Calculated properties

formula & space group & case & functional & remark & result & experiment \\
\hline
tetradymite (Bi2Te2S) & R-3m & -3% uniaxial strain along [11-20] & rVV10 & - & volume 32 Å³ per atom & unstrained Bi2Te2S (R-3m): volume 32.29 Å³/atom (diffraction) \\
CaZnO$_{2}$ & Cmcm & - & PBEsol & - & volume 12 Å³ per atom & - \\
MgTa$_{2}$Zr & P4mm & using the MgHf$_{2}$Zr cell parameters & LDA & - & density of states within about 0.2 eV of the Fermi level 1.410 states/eV per atom; mean Fermi velocity 2.061 10⁵ m/s & - \\
SnMo$_{3}$Se$_{2}$Te$_{6}$ & P3m1 & - & LDA & - & formation energy -0.3 eV per atom & - \\
Hf$_{4}$RhZn & P4/mmm & under biaxial strain of +3% in the (001) plane & TM & - & density of states within about 0.2 eV of the Fermi level 0.639 states/eV per atom; energy relative to the unstrained cell 20.28 meV/atom; mean in-plane stress, positive in tension 5.730 GPa & - \\
MgZn$_{3}$S$_{2}$Te$_{2}$ & C2 & uniaxial strain ε = -0.8% along [100] & HSE06 & - & lowest optical phonon at the zone centre (negative if imaginary) 69.11 cm⁻¹ & - \\
Ag5Cu & Pmmm & - & HSE06 & without LO-TO splitting & highest zone-center phonon 163 cm⁻¹ & - \\
RbLiGeF$_{6}$ & P312 & using the CsLiGeF$_{6}$ cell parameters & PBEsol+D3(BJ) & - & calculated band gap 5.7 eV & - \\
CdSn$_{4}$Se$_{5}$ & I4/m & - & PET-MAD-S 1.6 (machine-learned potential) & - & formation energy -0.5 eV per atom & - \\
MgMo2Au3 & P4/mmm & - & SevenNet-l3i5 (machine-learned potential) & - & shear modulus (Hill average) 32.52 GPa; Young's modulus (Hill average) 90.89 GPa; elastic constant C11 184.5 GPa; elastic constant C12 108.4 GPa; elastic constant C13 141.8 GPa; elastic constant C33 197.4 GPa & - \\
RbScO$_{2}$ & P6$_{3}$/mmc & P = 3 GPa & evGW0@PBEsol & - & calculated band gap 5.8 eV & - \\
Bi$_{2}$Te$_{2}$O$_{7}$ & C2/m & - & LDA & - & electron effective mass 0.64 electron masses & - \\
Ca$_{3}$Zn & Pm$\bar{3}$m & - & LDA & - & density of states within about 0.2 eV of the Fermi level 1.272 states/eV per atom & - \\
ZrPdIn & Cmcm & - & r2SCAN+D3(BJ)-ATM & - & volume 19 Å³ per atom & - \\
CdSnGeZnO$_{4}$ & Pm & - & PBEsol & doubtful & mean electronic relative permittivity 10.64; long-wavelength refractive index (mean over directions) 3.262 & - \\
BaMgPt2Zn & I-4m2 & - & SCAN & - & volume 21 Å³ per atom & - \\
W$_{2}$GaC & R3m & under biaxial strain of +2.4% in the (0001) plane & WC & - & density of states within about 0.2 eV of the Fermi level 0.588 states/eV per atom; mean Fermi velocity 4.932 10⁵ m/s & - \\
IrGaAl$_{2}$ & Cmcm & - & HISS & - & calculated band gap 0.0 eV & - \\
TiPtSSe$_{3}$ & Pm & - & rVV10 & - & formation energy -0.7 eV per atom & - \\
Pb$_{5}$ZnSe$_{6}$ & C2/m & - & PBEsol & without LO-TO splitting & highest zone-center phonon 156 cm⁻¹ & - \\
Y$_{2}$Zn$_{6}$Mg & P$\bar{3}$m1 & - & BEEF-vdW & - & calculated band gap 0.0 eV & - \\
FrFeF$_{6}$ & R$\bar{3}$m & using the FrRuF$_{6}$ cell parameters & HSE06 & - & mean distance to the nearest neighbour 1.948 Å; mean distance from the Fe site to its 6 nearest neighbours 1.744 Å & - \\
CaMgAgAuZn & C222$_{1}$ & - & WC & - & density of states within about 0.4 eV of the Fermi level 0.446 states/eV per atom & - \\
ZnNiP & F-43m & - & PBEsol & - & density of states within about 0.2 eV of the Fermi level 0.509 states/eV per atom; mean Fermi velocity 5.848 10⁵ m/s; shear modulus (Hill average) 39.15 GPa; Young's modulus (Hill average) 107.4 GPa; elastic constant C11 178.9 GPa; elastic constant C12 118.8 GPa & - \\